tetragonal Au3Ag12Cu [P4/mmm], Hg_Au defect (site 1 of 2), site fraction 1/6
functional: HSEsol
DOS within ~0.4 eV of EF: 0.242 states/eV per atom

orthorhombic nickel monosilicide (NiSi) [Pmmn]
functional: PBEsol
lattice parameter a: 2.985 Å
cell parameter along the b axis: 3.249 Å
cell parameter along the c axis: 4.667 Å
expt.: a = 3.021 Å (synchrotron powder XRD, on the paper's own axes)